formula  theory  isotropic shear modulus [GPa]  isotropic Young's modulus [GPa]  isotropic Poisson's ratio  elastic constant C11 [GPa]  elastic constant C12 [GPa]  elastic constant C13 [GPa]  observed
B3 BeTe  HSE06+D3  47.1  114  0.214  112  44.1  44.1  BeTe (F-43m): C11 = 89 GPa (film, Raman frequencies of folded acoustic phonons)